First-principles data

At the DFT-PBE level, cobalt nickel silicide (Co₂NiSi₆) (I4/mmm) (ε_biax = +1% in the (100) plane) shows a density of electronic states g(E) within roughly 0.2 eV on either side of the Fermi level of 0.262 states/eV per atom, an E_strain of 2.482 meV per atom and an average in-plane stress (tensile positive) of 2.948 GPa.
According to PET-MAD-S 1.6 (machine-learned potential), NbMoCSi (R3m) (-1.2% biaxial strain in the (11-20) plane) has an E_strain of 3.819 meV per atom and an average in-plane stress (tensile positive) of -3.929 GPa.
According to DFT-PBE, ScLuBiAlO6 (R3) has an elastic stiffness c33 of 190.5 GPa, an elastic stiffness c44 of 65.39 GPa, a VRH Poisson's ratio of 0.302, a longitudinal sound speed in the polycrystalline material of 5.684 km/s, a polycrystalline shear wave velocity of 3.029 km/s and an elastic-constant Debye temperature TD of 434.3 K.
At the WC level, rock-salt CsCl shows an average volume per atom of 41.3 Å^3/atom. In experiments on it, the volume is 43.24 Å³/atom (diffraction).
At the PET-MAD-S 1.6 (machine-learned potential) level, SnGe2N4 (R3m) (remark: without LO-TO splitting) shows an ω_max(Γ) of 877 cm⁻¹.
According to DFT-PBE, tantalum tungsten molybdenum nitride (TaWMo₂N₄) (P3m1) (remark: doubtful: it includes the strain energy of another functional's geometry) has an E_form of -0.51 eV per atom.
According to vdW-DF-cx, In₂Al₂BN₅ (R3m) has an electron effective mass of 0.16 m_e.
According to DFT (LDA), LaIr3 (R-3m) (at 16 GPa) has an average volume per atom of 16.9 Å^3/atom.
According to GFN1-xTB (tight binding), ZrSi₂N₄ (P2₁/m) has an average volume per atom of 12.8 Å^3/atom.
At the DFT-PBE level, a sheet of GaS shows a conduction band minimum below the vacuum level of 3.82 eV.
At the DFT-PBEsol level, RuZrTiN3 (P3m1) shows an average volume per atom of 10.1 Å^3/atom.
According to DFT-PBE, K₃SbS₄ (Cmc2₁) (ε_biax = +1% in the (001) plane) has a hole conductivity effective mass (directional harmonic mean) of 1.896 m_e, an E_strain of 0.493 meV per atom and an average in-plane stress (tensile positive) of 0.302 GPa.
According to DFT (LDA), Al₂NP (P3m1) has a lowest zone-center optical phonon frequency (negative if imaginary) of 144.9 cm⁻¹.
At the DFT-PBE level, rock-salt SrTe (Fm-3m) (+3% biaxial strain in the (001) plane) shows a lowest zone-center optical phonon frequency (negative if imaginary) of 86.35 cm⁻¹ and a ⟨ε∞⟩ of 5.823.
At the DFT (LDA) level, ordered InP₀.₅Sb₀.₅ (P4̄m2) shows a bulk elastic modulus of 56 GPa.
According to DFT-PBEsol, In3O4Cl (P4/mmm) has an average volume per atom of 15.4 Å^3/atom.
At the DFT-PBE level, niobium manganese nitride (NbMnN) (I4̄m2) shows a density of electronic states g(E) within roughly 0.2 eV on either side of the Fermi level of 0.754 states/eV per atom, an electron spin polarization in an energy window around EF of -29.21 % and a largest atomic spin magnetic moment of 2.861 Bohr magnetons.
At the WC level, PdNi3Si8 (P4/mmm) (remark: doubtful: it includes the strain energy of another functional's geometry) shows an E_form of -0.37 eV per atom.
At the BLYP level, ordered Ge₀.₅Si₀.₅C (R3m) shows an E_form of 0.09 eV per atom.
According to DFT-PBE, intermetallic NbCo₂Ni (P4/mmm) (constrained to the NbCo₂Al lattice) has a density of electronic states g(E) within roughly 0.2 eV on either side of the Fermi level of 1.567 states/eV per atom, a ⟨vF⟩ of 2.088 10⁵ m/s, an electron spin polarization in an energy window around EF of -59.14 % and a largest atomic spin magnetic moment of 1.369 Bohr magnetons.
According to DFT-PBEsol, beryllium yttrium niobium silicide (Be₂YNbSi₂) (P3̄m1) (ε_biax = -1% in the (0001) plane) has a lattice strain perpendicular to the (0001) planes of 0.678 %.
At the DFT (LDA) level, iridium cobalt nickel silicide (IrCoNiSi₆) (P3m1) (under 4.5 GPa) shows a density of electronic states g(E) within roughly 0.2 eV on either side of the Fermi level of 0.236 states/eV per atom.
According to PET-OMAD-S+D3(BJ) (machine-learned potential), ordered Sc₀.₅In₀.₅N (R3̄m) (+3% biaxial (101̄0) strain at constant perpendicular cell length) (remark: without LO-TO splitting) has an ω_max(Γ) of 549 cm⁻¹.
At the DFT-r2SCAN level, wolframite-type ScTaO₄ shows a calculated lowest direct bandgap of 4.609 eV.